First-principles data

crystal	symmetry	method	result	experimental value
CdCaAsBr	Pmm2	PET-OMAD-S (machine-learned potential)	shear modulus (VRH average) 4.53 GPa; E$_{VRH}$ 12.72 GPa; Poisson's ratio (Hill) 0.403; isotropic aggregate V$_{P}$ 2.718 km/s; polycrystalline shear wave velocity 1.094 km/s; Debye temperature derived from elastic moduli 114.2 K	-
ordered Sn$_{1.5}$Ge$_{0.5}$SiN$_{4}$	Imm2	PET-OMAD-S (machine-learned potential)	shear modulus (VRH average) 139.2 GPa; E$_{VRH}$ 341.7 GPa	-
Tl2TeCl6	Fm-3m	DFT (LDA)	shear modulus (VRH average) 10.90 GPa; E$_{VRH}$ 29.04 GPa; elastic constant C$_{11}$ 40.70 GPa; elastic constant C$_{12}$ 22.95 GPa; elastic constant C$_{44}$ 12.50 GPa	-
TaB$_{2}$ (tantalum diboride)	P6$_{3}$/mmc	r²SCAN+rVV10	shear modulus (VRH average) 248.9 GPa; E$_{VRH}$ 584.1 GPa; elastic constant C$_{11}$ 594.8 GPa; elastic constant C$_{12}$ 128.2 GPa; elastic constant C$_{13}$ 144.2 GPa; elastic constant C$_{33}$ 666.1 GPa	TaB2 (P6/mmm): shear modulus = 228 GPa (powder), Young's modulus = 478 GPa (ceramic, 298 K, extrapolated to zero porosity)